Simulation summary

Cd2 Cu1 Ga1 Te4 (No. 121) was studied in LAK, where its calculated lowest direct bandgap equals 0.960 eV. Within DFT-HSE06, Nb2N (I41/amd) (on the lattice of Mo2N) is found to have a calculated E_gap of 0.00 eV. Experiment gives unstrained Nb2N (hexagonal, P63/mmc) a band gap of 0 eV (a metal, no gap). Within DFT-r2SCAN, Y3ZrRh4 (P4/mmm) (-2% biaxial strain in the (001) plane) (remark: doubtful: the k-mesh, or the interpolation on it, may be too coarse) is found to have an average DOS within approximately ±0.2 eV of the Fermi level of 0.446 states/eV per atom. Fe4 Mg1 Ti1 (No. 216) was studied in EAM (force field), where its compression modulus equals 158 GPa. RbCdSbCl6 (P312) was studied in DFT-PBEsol (remark: doubtful), where its effective mass of electrons equals 1.07 m₀. In2GaPBi2 (I-4m2) (+3.6% shear strain between [001] and [110]) was studied in DFT-r2SCAN, where its average nearest-neighbor distance equals 2.671 Å, its shortest In nearest-neighbour distance equals 2.621 Å and its largest In–ligand distance in the first coordination shell equals 2.890 Å. C18H10Cl2O2S2 (No. 2) (at 2 GPa) was studied in evGW0@PBEsol, where its calculated lowest direct bandgap equals 2.801 eV. In experiments on C18H10Cl2O2S2 (P-1) at ambient pressure, the optical gap is 2.08 eV (295 K, optical spectroscopy). Within DFT-r2SCAN, Ca4 Mg1 Te5 (No. 166) is found to have a harmonic mean of the directional hole effective masses of 0.395 m₀. Within DFT-PBEsol, Y6P2SbAs3 (Cm) is found to have a heat of formation of -1.53 eV per atom. Within DFT-HSE06, CaTl2Po4 (I4/mmm) is found to have a calculated E_gap of 0.00 eV. Within r2SCAN+rVV10, Cd1 Mg1 O4 Sn2 (No. 25) is found to have a calculated E_gap of 0.57 eV. Cd1 Cr1 Ga2 Rh4 (No. 123) was studied in r2SCAN+rVV10, where its magnetic moment per atom equals 0.00 μB per atom. Ge1 Mg2 O4 (No. 139) was studied in DFT (LDA) (remark: without LO-TO splitting), where its highest optical phonon frequency at Γ equals 845 1/cm. Measurements on Ge1 Mg2 O4 (Fd-3m) find a highest zone-centre phonon of 777 cm⁻¹ (powder, Raman). Ce1 In2 Pt1 (No. 63) was studied in DFT-r2SCAN (remark: doubtful: the cell isn't fully relaxed), where its calculated E_gap equals 0.00 eV. Within WC, S1 V1 (No. 186) (spins up-up-down-down) is found to have an average DOS within approximately ±0.4 eV of the Fermi level of 0.826 states/eV per atom, a largest atomic spin magnetic moment of 1.849 Bohr magnetons and an E − E(FM start) of -0.211 meV per V atom. Rh3 W1 (No. 139) was studied in DFT-r2SCAN, where its D_calc equals 14.51 g/cm3, its average nearest-neighbor distance equals 2.671 Å, its a-axis lattice constant equals 3.834 Å, its cell parameter along the c axis equals 15.34 Å and its smallest separation between any tungsten atom and another atom equals 2.670 Å. Within DFT-PBEsol, As2 Ca1 Ni2 (No. 129) (-3% biaxial strain in the (001) plane) is found to have a volume of 15.5 Å3/atom. Y12TlSn3 (P4/mmm) was studied in DFT-r2SCAN, where its heat of formation equals -0.40 eV per atom. Within DFT-r2SCAN, Ti2NbSiGe5 (C2) (at 4 GPa) is found to have an average DOS within approximately ±0.2 eV of the Fermi level of 0.304 states/eV per atom. Within optB86b-vdW, beta-Sn (I41/amd) is found to have an average DOS within approximately ±0.2 eV of the Fermi level of 0.485 states/eV per atom and a mean Fermi velocity ⟨vF⟩ of 12.54 10⁵ m/s. Cr3 S8 Sn2 (No. 12) (on the lattice of Sn2Cr3Se8) was studied in DFT-r2SCAN, where its magnetic moment per atom equals 0.62 μB per atom. In1 N4 P3 (No. 8) was studied in AM05, where its volume equals 13.7 Å3/atom. Within DFT-PBEsol, GeMnSe4 (C2/m) is found to have an average DOS within approximately ±0.2 eV of the Fermi level of 0.331 states/eV per atom, a spin polarization around the Fermi energy of 5.47 % and a largest atomic spin magnetic moment of 3.165 Bohr magnetons. Within DFT-r2SCAN, monoclinic WO3 (No. 14) (+1.5% biaxial strain in the (010) plane) (remark: doubtful) is found to have a harmonic mean of the directional hole effective masses of 1.588 m₀. Ag3 La1 Y1 Zn1 (No. 8) (+1% biaxial strain in the (100) plane) was studied in DFT-r2SCAN, where its average DOS within approximately ±0.2 eV of the Fermi level equals 0.684 states/eV per atom, its strain energy equals 1.176 meV per atom and its average in-plane stress (tensile positive) equals 0.782 GPa. Al4 In1 Ru5 (No. 123) was studied in PET-OMAD-S (machine-learned potential), where its volume equals 13.8 Å3/atom. Co4 Ni1 (No. 71) was studied in BEEF-vdW, where its volume equals 11.0 Å3/atom. Within PBEsol+SOC, Ti2IrRhCo2Al2 (P-4m2) is found to have an average DOS within approximately ±0.2 eV of the Fermi level of 0.501 states/eV per atom, a largest atomic spin magnetic moment of 0.892 Bohr magnetons and a largest single-atom μ_orb (magnitude) of 0.020 Bohr magnetons. As4 Ba1 O16 Sr1 Zr2 (No. 12) (+3.6% shear strain between [010] and [001]) was studied in DFT (LDA), where its calculated E_gap equals 3.35 eV. Al1 Li1 Mg2 Se4 (No. 82) was studied in DFT-r2SCAN, where its effective mass of electrons equals 0.23 m₀. Ga1 In7 P5 Sb3 (No. 160) (+1.5% biaxial strain in the (0001) plane, other dimensions held) was studied in DFT-r2SCAN, where its average nearest-neighbor distance equals 2.591 Å, its shortest Ga nearest-neighbour distance equals 2.376 Å and its largest Ga–ligand distance in the first coordination shell equals 2.676 Å. Mo1 N3 Ta1 W1 (No. 146) (+1.5% uniaxial strain along [0001], other dimensions held) was studied in OFR2, where its average DOS within approximately ±0.4 eV of the Fermi level equals 0.439 states/eV per atom.